formula & space group & case & experiment & method & result \\
\hline
half-Heusler BiNiY & F$\bar{4}$3m, No. 216 & +1% isotropic strain within the (001) plane & - & DFT-r2SCAN & volume 22.7 Å³/atom \\
ε-Bi2O3 & Pccn & +2% uniaxial strain along [100] & unstrained Bi2O3 (Pccn): volume = 17.62 Å³/atom (293 K, diffraction) & SevenNet-0+D3(BJ) (machine-learned potential) & volume 17.4 Å³/atom \\
rhombohedral magnesium cyanamide (MgCN$_2$) & R$\bar{3}$m, No. 166 & -1.5% biaxial strain in (11$\bar{2}$0), no Poisson relaxation & - & M06-SX & computed smallest direct gap 6.130 eV \\
orthorhombic AgY & Cmcm, No. 63 & - & AgY (Pm-3m): volume = 23.70 Å³/atom (diffraction) & DFT-HSE06 & volume 25.0 Å³/atom \\
KCo2F5 & Imma & - & - & DFT-r2SCAN & computed gap between filled and empty bands at the mesh's k-points, which can be wider than the band gap (0 if under 0.1 eV) 0.50 eV \\
orthorhombic Y$_2$SrS$_3$ & Immm, No. 71 & - & - & DFT-HSE06 & computed band gap 0.00 eV \\
tetragonal Zn$_4$Ag$_5$Nb & P4/mmm, No. 123 & - & - & DFT-r2SCAN & volume 15.9 Å³/atom \\
orthorhombic Bi$_2$Zr$_3$As & Cmcm, No. 63 & lattice fixed to that of Zr$_3$Bi$_2$Sb & - & DFT-PBEsol & elastic Debye temperature 284.5 K \\